First-principles data

We ran PBE on pyrite FeS2 (Pa-3) and found that its isotropic shear modulus is 136 GPa, its polycrystalline Young's modulus E is 318 GPa, its Poisson coefficient ν in the isotropic approximation is 0.163, its stiffness matrix element C11 is 400 GPa, its stiffness matrix element C12 is 36.0 GPa and its stiffness matrix element C13 is 36.0 GPa. As measured, FeS2 (Pa-3) has a shear modulus of 132.5 GPa (pyrite, isotropic polycrystalline average), a Young's modulus of 299.9 GPa (pyrite), a Poisson's ratio of 0.15 (pyrite, isotropic polycrystalline average), a C11 of 362 GPa (pyrite, single crystal) and a C12 of 31 GPa (single crystal, ultrasonic).
We ran revPBE+D3 on calcite-type ZnCO₃ and found that its isotropic shear modulus is 52.5 GPa, its polycrystalline Young's modulus E is 138 GPa, its Poisson coefficient ν in the isotropic approximation is 0.314, its stiffness matrix element C11 is 245 GPa, its stiffness matrix element C12 is 113 GPa and its stiffness matrix element C13 is 76.2 GPa.
We ran PBE on rutile TiO₂ (P4₂/mnm) and found that its isotropic shear modulus is 110 GPa, its polycrystalline Young's modulus E is 279 GPa, its Poisson coefficient ν in the isotropic approximation is 0.276, its stiffness matrix element C11 is 258 GPa, its stiffness matrix element C12 is 168 GPa and its stiffness matrix element C13 is 148 GPa. Measurements on TiO2 (P42/mnm) find a shear modulus of 109.48 GPa (rutile, single crystal, 298 K, Hill average from single-crystal constants, Brillouin scattering), a Young's modulus of 282 GPa (rutile, polycrystal, 298 K), a Poisson's ratio of 0.28 (rutile), a C11 of 273 GPa (rutile, single crystal, 293 K), a C12 of 178 GPa (rutile, single crystal, 298 K, adiabatic) and a C13 of 149.57 GPa (rutile, single crystal, 298 K).
When LiYF4 (I41/a) is calculated with HSEsol, the isotropic shear modulus is 35.6 GPa, the polycrystalline Young's modulus E is 94.1 GPa, the Poisson coefficient ν in the isotropic approximation is 0.324, the stiffness matrix element C11 is 129 GPa, the stiffness matrix element C12 is 57.3 GPa and the stiffness matrix element C13 is 66.2 GPa. In experiments on it, the shear modulus is 32 GPa, the Young's modulus is 76 GPa (laser rod material), the Poisson's ratio is 0.33 (laser rod material), the C11 is 121 GPa (single crystal), the C12 is 60.9 GPa (ultrasonic) and the C13 is 52.6 GPa (ultrasonic).
When AlB2-type MgB₂ is calculated with SCAN, the isotropic shear modulus is 127 GPa, the polycrystalline Young's modulus E is 300 GPa, the Poisson coefficient ν in the isotropic approximation is 0.180, the stiffness matrix element C11 is 452 GPa, the stiffness matrix element C12 is 56.3 GPa and the stiffness matrix element C13 is 38.0 GPa. Experimentally, it has a shear modulus of 115.3 GPa (ceramic, resonant ultrasound spectroscopy), a Young's modulus of 385 GPa (single crystal, 60 mN load, inclusion grains in sintered sample, nanoindentation) and a Poisson's ratio of 0.181 (ceramic, resonant ultrasound spectroscopy).
We ran PBEsol on titanite (TiCaSiO₅) (C2/c) and found that its isotropic shear modulus is 71.1 GPa, its polycrystalline Young's modulus E is 180 GPa, its Poisson coefficient ν in the isotropic approximation is 0.267, its stiffness matrix element C11 is 194 GPa, its stiffness matrix element C12 is 77.7 GPa and its stiffness matrix element C13 is 61.6 GPa.
When cubic BAs (F4̄3m) is calculated with BLYP, the isotropic shear modulus is 120 GPa, the polycrystalline Young's modulus E is 268 GPa, the Poisson coefficient ν in the isotropic approximation is 0.117, the stiffness matrix element C11 is 250 GPa, the stiffness matrix element C12 is 50.0 GPa and the stiffness matrix element C13 is 50.0 GPa. When BAs (F-43m) is measured, the shear modulus is 128 GPa (zinc blende, single crystal, from measured elastic constants), the Young's modulus is 388 GPa (cubic, single crystal), the Poisson's ratio is 0.22 (cubic), the C11 is 285 GPa (cubic, single crystal, 298 K) and the C12 is 79.5 GPa (cubic, single crystal, 298 K).
When Lu₂O₃ (Ia3̄) is calculated with BLYP, the isotropic shear modulus is 69.2 GPa, the polycrystalline Young's modulus E is 178 GPa, the Poisson coefficient ν in the isotropic approximation is 0.290, the stiffness matrix element C11 is 222 GPa, the stiffness matrix element C12 is 102 GPa and the stiffness matrix element C13 is 102 GPa. As measured, it has a shear modulus of 69.31 GPa (Mn2O3 type, polycrystal, 293 K, 96% dense, resonance), a Young's modulus of 204 GPa and a Poisson's ratio of 0.287 (Mn2O3 type, polycrystal, 293 K, 96% dense, resonance).
When calcite (CaCO₃) is calculated with PBE+D3, the isotropic shear modulus is 32.6 GPa, the polycrystalline Young's modulus E is 86.0 GPa, the Poisson coefficient ν in the isotropic approximation is 0.318, the stiffness matrix element C11 is 154 GPa, the stiffness matrix element C12 is 61.9 GPa and the stiffness matrix element C13 is 57.1 GPa. As measured, it has a shear modulus of 32 GPa (calcite, isotropic polycrystal average), a Young's modulus of 88.3 GPa (polycrystal, 298 K, pressed powder compact, extrapolated to zero porosity, four-point beam flexure), a Poisson's ratio of 0.314 (calcite, 298 K, Hill average from measured single-crystal stiffnesses, ultrasonic pulse), a C11 of 144 GPa (single crystal, at 273 or 293 K), a C12 of 55.78 GPa (calcite, single crystal, 300 K) and a C13 of 53.5 GPa (Brillouin spectroscopy).
When zinc-blende CdTe (F-43m) is calculated with optB86b-vdW, the isotropic shear modulus is 12.7 GPa, the polycrystalline Young's modulus E is 34.3 GPa, the Poisson coefficient ν in the isotropic approximation is 0.353, the stiffness matrix element C11 is 48.9 GPa, the stiffness matrix element C12 is 34.0 GPa and the stiffness matrix element C13 is 34.0 GPa. In experiments on it, the shear modulus is 14.2 GPa, the Young's modulus is 38.1 GPa (literature aggregate value), the Poisson's ratio is 0.4, the C11 is 53.51 GPa (zincblende, 298 K) and the C12 is 36.5 GPa (single crystal, 293 K, ultrasonic).
When SnZr₂C MAX phase (P6₃/mmc) is calculated with r2SCAN, the isotropic shear modulus is 87.8 GPa, the polycrystalline Young's modulus E is 217 GPa, the Poisson coefficient ν in the isotropic approximation is 0.237, the stiffness matrix element C11 is 242 GPa, the stiffness matrix element C12 is 71.6 GPa and the stiffness matrix element C13 is 89.5 GPa. As measured, SnZr2C (P63/mmc) has a Young's modulus of 178 GPa.
We ran PBE0 on bcc W and found that its isotropic shear modulus is 187 GPa, its polycrystalline Young's modulus E is 474 GPa, its Poisson coefficient ν in the isotropic approximation is 0.266, its stiffness matrix element C11 is 597 GPa, its stiffness matrix element C12 is 208 GPa and its stiffness matrix element C13 is 208 GPa. As measured, it has a shear modulus of 152 GPa (single crystal, same in all crystal directions), a Young's modulus of 400 GPa (wire), a Poisson's ratio of 0.28 (bcc), a C11 of 501 GPa (bcc, single crystal, 298 K) and a C12 of 201 GPa (single crystal).
When hcp Re (P63/mmc) is calculated with LDA, the isotropic shear modulus is 194 GPa, the polycrystalline Young's modulus E is 502 GPa, the Poisson coefficient ν in the isotropic approximation is 0.295, the stiffness matrix element C11 is 676 GPa, the stiffness matrix element C12 is 302 GPa and the stiffness matrix element C13 is 244 GPa. Measurements on Re (P63/mmc) find a shear modulus of 180 GPa (polycrystal), a Young's modulus of 460.91 GPa (hexagonal), a Poisson's ratio of 0.293, a C11 of 612.5 GPa (single crystal, 298 K), a C12 of 270 GPa (single crystal, 298 K) and a C13 of 206 GPa (single crystal, 300 K).
We ran vdW-DF2 on InZr₂C MAX phase and found that its isotropic shear modulus is 71.1 GPa, its polycrystalline Young's modulus E is 173 GPa, its Poisson coefficient ν in the isotropic approximation is 0.220, its stiffness matrix element C11 is 218 GPa, its stiffness matrix element C12 is 54.8 GPa and its stiffness matrix element C13 is 49.7 GPa.
We ran optB86b-vdW on filled skutterudite Fe₄PrP₁₂ and found that its isotropic shear modulus is 121 GPa, its polycrystalline Young's modulus E is 290 GPa, its Poisson coefficient ν in the isotropic approximation is 0.200, its stiffness matrix element C11 is 333 GPa, its stiffness matrix element C12 is 74.3 GPa and its stiffness matrix element C13 is 74.3 GPa.
When wulfenite (MoPbO₄) is calculated with r²SCAN0, the isotropic shear modulus is 26.0 GPa, the polycrystalline Young's modulus E is 70.2 GPa, the Poisson coefficient ν in the isotropic approximation is 0.350, the stiffness matrix element C11 is 115 GPa, the stiffness matrix element C12 is 74.7 GPa and the stiffness matrix element C13 is 56.5 GPa. Measurements on MoPbO4 (I41/a) find a shear modulus of 25.05 GPa (298 K, Hill average from single-crystal elastic constants, ultrasonic pulse), a Young's modulus of 66 GPa, a Poisson's ratio of 0.35, a C11 of 108 GPa (single crystal, 293 K), a C12 of 63.2 GPa (single crystal, 293 K) and a C13 of 50.7 GPa (experiment of Gabrielyan 1975).